Relaxed structures from a DFT study of interstitial Ti in BAs (F-43m)

They can include metastable forms, forms that only their symmetry keeps from distorting, and reference structures, such as a clean host or a free molecule. Many lattices were held, and may come from another functional.

A supercell with the defect (32 As, 32 B and 1 Ti atoms, charge +1, net moment 3 μB), relaxed in r2SCAN:
65
Lattice="0 9.573 0 -9.573 0 0 0 0 9.573" pbc="T T T"
B -7.131 2.442 0.048
B -2.425 2.415 0.022
B -0.022 4.819 0.022
B -7.158 7.148 0.022
B -0.049 9.525 0.048
B -4.754 9.551 0.022
As -3.59 1.197 1.214
As -5.96 3.613 1.22
As -1.2 3.593 1.2
As -8.376 5.983 1.214
As -3.59 5.983 1.198
As -5.98 8.373 1.2
As -1.22 8.353 1.22
As -8.376 1.197 1.335
B -2.399 0.004 2.399
B -4.78 2.389 2.399
B -0.022 2.415 2.425
B -7.184 4.793 2.399
B -2.394 4.787 2.394
B -9.569 7.174 2.399
B -4.786 7.179 2.394
B -7.158 9.551 2.425
As -5.965 1.197 3.59
As -1.214 1.197 3.59
As -8.376 3.608 3.59
As -3.59 3.591 3.59
As -5.982 5.983 3.59
As -1.198 5.983 3.59
As -8.376 8.359 3.59
As -3.59 8.375 3.59
B -4.78 0.004 4.78
B -7.158 2.415 4.754
B -2.399 2.389 4.78
B -9.569 4.793 4.78
B -4.786 4.788 4.785
B -7.184 7.174 4.78
B -2.394 7.179 4.785
B -0.022 9.551 4.754
As -8.376 1.197 5.844
As -3.59 1.197 5.965
As -5.98 3.593 5.98
As -1.22 3.613 5.96
As -8.376 5.983 5.965
As -3.59 5.983 5.982
As -5.96 8.353 5.96
As -1.2 8.373 5.98
B -0.048 2.442 7.131
B -7.131 9.525 7.131
B -4.754 2.415 7.158
B -7.158 4.819 7.158
B -2.399 4.793 7.184
B -0.022 7.148 7.158
B -4.78 7.174 7.184
B -2.425 9.551 7.158
Ti -8.376 1.197 8.376
As -5.844 1.197 8.376
As -1.336 1.197 8.376
As -3.59 3.608 8.376
As -8.376 3.729 8.376
As -5.965 5.983 8.376
As -1.214 5.983 8.376
As -8.377 8.238 8.376
As -3.59 8.359 8.376
B -4.78 4.793 9.569
B -2.4 7.174 9.569

A supercell with the defect (108 As, 108 B and 1 Ti atoms, charge +1, net moment 3 μB), relaxed in r2SCAN:
217
Lattice="0 14.3596 0 -14.3596 0 0 0 0 14.3596" pbc="T T T"
B -4.791 -0.001 0.001
B -7.175 2.395 0.001
B -2.434 2.419 0.025
B -4.795 4.797 0.003
B -0.025 4.828 0.025
B -11.965 7.184 0.001
B -7.176 7.183 0
B -2.403 7.189 0.003
B -9.563 9.564 0.003
B -4.789 9.57 0
B -0.001 9.569 0.001
B -11.941 11.926 0.025
B -7.17 11.956 0.003
B -9.532 14.334 0.025
B -0.049 14.31 0.049
B -11.917 2.443 0.05
As -8.358 1.195 1.212
As -3.608 1.198 1.211
As -10.743 3.617 1.223
As -5.985 3.593 1.2
As -1.203 3.596 1.203
As -13.165 6.002 1.212
As -8.37 5.989 1.199
As -3.594 5.987 1.199
As -10.766 8.375 1.2
As -5.983 8.376 1.199
As -1.2 8.378 1.2
As -13.162 10.751 1.211
As -8.373 10.766 1.199
As -3.596 10.763 1.199
As -1.223 13.136 1.223
As -10.764 13.156 1.203
As -5.982 13.159 1.2
As -13.164 1.196 1.342
B -2.405 0.006 2.405
B -9.562 2.388 2.404
B -4.796 2.397 2.403
B -0.025 2.419 2.434
B -11.972 4.798 2.404
B -7.179 4.789 2.395
B -2.398 4.792 2.398
B -9.571 7.18 2.395
B -4.788 7.182 2.395
B -0.003 7.189 2.403
B -11.963 9.564 2.403
B -7.178 9.572 2.395
B -2.395 9.573 2.395
B -14.354 11.955 2.405
B -9.568 11.962 2.398
B -4.787 11.965 2.395
B -11.941 14.335 2.434
B -7.17 14.357 2.403
As -10.755 1.195 3.608
As -5.983 1.196 3.598
As -1.211 1.198 3.608
As -13.165 3.604 3.608
As -8.371 3.592 3.596
As -3.594 3.592 3.594
As -10.768 5.989 3.596
As -5.983 5.985 3.592
As -1.199 5.987 3.594
As -13.163 8.376 3.598
As -8.375 8.376 3.592
As -3.592 8.376 3.592
As -10.768 10.766 3.594
As -5.983 10.768 3.592
As -1.199 10.763 3.596
As -13.162 13.148 3.608
As -8.373 13.16 3.594
As -3.596 13.161 3.596
B -4.789 0 4.789
B -0.001 -0.001 4.79
B -11.965 2.395 4.79
B -7.176 2.394 4.789
B -2.403 2.397 4.795
B -9.571 4.789 4.786
B -4.788 4.789 4.788
B -0.003 4.797 4.795
B -11.966 7.183 4.789
B -7.179 7.181 4.787
B -2.395 7.182 4.788
B -9.57 9.572 4.788
B -4.787 9.573 4.787
B 0 9.57 4.789
B -11.963 11.957 4.795
B -7.178 11.964 4.788
B -2.395 11.965 4.787
B -9.563 14.357 4.795
As -13.163 1.196 5.983
As -8.369 1.196 5.983
As -3.598 1.196 5.983
As -10.766 3.593 5.982
As -5.983 3.592 5.983
As -1.2 3.593 5.985
As -13.163 5.991 5.983
As -8.375 5.985 5.983
As -3.592 5.985 5.983
As -10.768 8.376 5.983
As -5.983 8.376 5.983
As -1.199 8.376 5.983
As -13.163 10.762 5.983
As -8.375 10.768 5.983
As -3.592 10.768 5.983
As -10.766 13.159 5.985
As -5.983 13.161 5.983
As -1.2 13.159 5.982
B -11.965 -0.001 7.175
B -7.176 0 7.176
B -9.563 2.397 7.17
B -4.789 2.394 7.176
B -0.001 2.395 7.175
B -11.963 4.797 7.17
B -7.178 4.789 7.178
B -2.395 4.789 7.179
B -9.57 7.182 7.178
B -4.787 7.181 7.179
B 0 7.183 7.176
B -11.966 9.57 7.176
B -7.179 9.573 7.179
B -2.395 9.572 7.178
B -9.571 11.965 7.179
B -4.788 11.964 7.178
B -0.003 11.956 7.17
B -2.403 14.357 7.17
As -10.755 1.198 8.358
As -5.983 1.196 8.369
As -1.212 1.195 8.358
As -13.162 3.604 8.358
As -8.373 3.592 8.373
As -3.596 3.592 8.371
As -10.767 5.987 8.373
As -5.983 5.985 8.375
As -1.199 5.989 8.37
As -13.163 8.376 8.369
As -8.375 8.377 8.375
As -3.592 8.376 8.375
As -10.768 10.764 8.371
As -5.983 10.768 8.375
As -1.199 10.766 8.373
As -13.165 13.148 8.358
As -8.37 13.161 8.37
As -3.594 13.16 8.373
B -11.941 2.418 9.532
B -0.025 14.334 9.532
B -9.561 0.006 9.561
B -7.17 2.397 9.563
B -2.404 2.388 9.561
B -14.353 4.798 9.561
B -9.568 4.792 9.568
B -4.786 4.789 9.571
B -11.963 7.189 9.563
B -7.178 7.182 9.57
B -2.395 7.18 9.571
B -9.571 9.573 9.571
B -4.788 9.572 9.57
B -0.003 9.564 9.563
B -11.972 11.956 9.561
B -7.179 11.965 9.571
B -2.398 11.962 9.568
B -4.795 14.357 9.563
As -13.165 1.195 10.624
As -1.223 3.617 10.743
As -10.743 13.136 10.743
As -8.358 1.198 10.755
As -3.608 1.195 10.755
As -10.764 3.596 10.764
As -5.982 3.593 10.766
As -13.162 6.001 10.755
As -8.373 5.987 10.767
As -3.596 5.989 10.768
As -10.766 8.378 10.766
As -5.983 8.376 10.768
As -1.2 8.375 10.766
As -13.165 10.751 10.755
As -8.371 10.764 10.768
As -3.594 10.766 10.768
As -5.985 13.159 10.766
As -1.203 13.156 10.764
B -9.532 2.418 11.941
B -0.05 2.443 11.917
B -11.941 4.827 11.941
B -0.025 11.926 11.941
B -11.917 14.309 11.917
B -2.434 14.335 11.941
B -7.175 -0.001 11.965
B -4.79 2.395 11.965
B -7.17 4.797 11.963
B -2.404 4.798 11.972
B -9.563 7.189 11.963
B -4.789 7.183 11.966
B -0.001 7.184 11.965
B -11.965 9.569 11.965
B -7.176 9.57 11.966
B -2.403 9.564 11.963
B -9.562 11.956 11.972
B -4.796 11.957 11.963
Ti -13.164 1.196 13.164
As -10.624 1.195 13.165
As -5.983 1.196 13.163
As -1.342 1.196 13.163
As -8.358 3.604 13.162
As -3.608 3.604 13.165
As -13.165 3.736 13.165
As -10.755 6.001 13.162
As -5.983 5.991 13.163
As -1.212 6.002 13.165
As -13.163 8.376 13.163
As -8.369 8.376 13.163
As -3.598 8.376 13.163
As -10.755 10.751 13.165
As -5.983 10.762 13.163
As -1.211 10.751 13.162
As -13.164 13.017 13.163
As -8.358 13.148 13.165
As -3.608 13.148 13.162
B -9.561 4.798 14.353
B -2.405 11.955 14.354

A supercell with the defect (32 As, 32 B and 1 Ti atoms, charge +1, net moment 3 μB), relaxed in HSE06 with r2SCAN's correction to the forces for the k-mesh:
65
Lattice="0 9.5368 0 -9.5368 0 0 0 0 9.5368" pbc="T T T"
B -7.102 2.435 0.046
B -2.415 2.407 0.02
B -0.021 4.801 0.02
B -7.13 7.122 0.02
B -4.736 9.516 0.02
B -0.048 9.489 0.048
As -3.577 1.192 1.21
As -5.937 3.6 1.218
As -1.195 3.578 1.195
As -8.345 5.96 1.21
As -3.577 5.959 1.194
As -5.959 8.341 1.195
As -1.218 8.319 1.218
As -8.345 1.191 1.328
B -2.39 0.005 2.389
B -4.761 2.382 2.39
B -0.02 2.407 2.414
B -7.155 4.776 2.39
B -2.384 4.77 2.384
B -9.532 7.147 2.389
B -4.767 7.153 2.384
B -7.13 9.516 2.414
As -5.944 1.191 3.577
As -1.21 1.192 3.577
As -8.345 3.593 3.577
As -3.577 3.577 3.577
As -5.96 5.96 3.577
As -1.194 5.959 3.577
As -8.345 8.327 3.577
As -3.577 8.343 3.577
B -7.13 2.407 4.736
B -0.021 9.516 4.736
B -4.761 0.004 4.761
B -2.39 2.382 4.761
B -9.532 4.776 4.761
B -4.767 4.77 4.766
B -7.155 7.147 4.761
B -2.384 7.153 4.767
As -8.345 1.192 5.826
As -3.577 1.191 5.944
As -1.218 3.6 5.937
As -8.345 5.96 5.944
As -5.937 8.319 5.937
As -5.959 3.578 5.959
As -3.577 5.96 5.96
As -1.195 8.341 5.959
B -4.736 2.407 7.13
B -0.046 2.434 7.102
B -7.13 4.801 7.13
B -0.021 7.122 7.13
B -7.102 9.491 7.102
B -2.415 9.516 7.13
B -2.39 4.776 7.155
B -4.761 7.147 7.155
Ti -8.345 1.192 8.345
As -5.826 1.192 8.345
As -1.328 1.191 8.345
As -3.577 3.593 8.345
As -8.345 3.711 8.345
As -5.944 5.96 8.345
As -1.21 5.96 8.345
As -8.346 8.208 8.345
As -3.577 8.327 8.345
B -4.761 4.776 9.532
B -2.39 7.147 9.532

A supercell with the defect (32 As, 32 B and 1 Ti atoms, charge +1, net moment 3 μB), relaxed in PBEsol with r2SCAN's correction to the forces for the k-mesh:
65
Lattice="0 9.5552 0 -9.5552 0 0 0 0 9.5552" pbc="T T T"
B -7.121 2.434 0.046
B -2.418 2.412 0.021
B -0.022 4.809 0.021
B -7.143 7.137 0.021
B -4.746 9.534 0.021
B -0.042 9.513 0.042
As -3.584 1.193 1.212
As -5.949 3.606 1.217
As -1.199 3.586 1.199
As -8.362 5.971 1.212
As -3.584 5.972 1.197
As -1.217 8.338 1.217
As -5.97 8.356 1.199
As -8.36 1.195 1.332
B -2.393 0.005 2.393
B -4.771 2.386 2.393
B -0.021 2.412 2.418
B -7.169 4.784 2.393
B -2.389 4.78 2.388
B -9.55 7.162 2.393
B -4.776 7.167 2.388
B -7.143 9.534 2.418
As -5.956 1.193 3.584
As -1.213 1.193 3.584
As -8.362 3.599 3.584
As -3.584 3.585 3.584
As -5.971 5.971 3.584
As -1.197 5.972 3.583
As -8.362 8.343 3.584
As -3.584 8.358 3.583
B -7.144 2.411 4.746
B -0.022 9.534 4.746
B -4.77 0.006 4.77
B -2.393 2.386 4.771
B -9.55 4.785 4.77
B -4.776 4.779 4.776
B -7.169 7.162 4.771
B -2.389 7.167 4.775
As -8.364 1.192 5.837
As -1.217 3.606 5.949
As -5.949 8.338 5.949
As -3.584 1.193 5.956
As -5.97 3.585 5.97
As -8.362 5.971 5.956
As -3.584 5.971 5.971
As -1.199 8.356 5.969
B -4.746 2.411 7.144
B -0.046 2.434 7.121
B -7.144 4.809 7.144
B -0.021 7.137 7.143
B -7.121 9.51 7.121
B -2.418 9.534 7.143
B -2.393 4.784 7.169
B -4.771 7.162 7.169
Ti -8.36 1.195 8.36
As -5.837 1.192 8.364
As -1.332 1.195 8.361
As -3.584 3.6 8.362
As -8.363 3.719 8.364
As -5.956 5.971 8.362
As -1.213 5.971 8.362
As -8.361 8.224 8.361
As -3.584 8.343 8.362
B -4.77 4.785 9.549
B -2.393 7.162 9.55
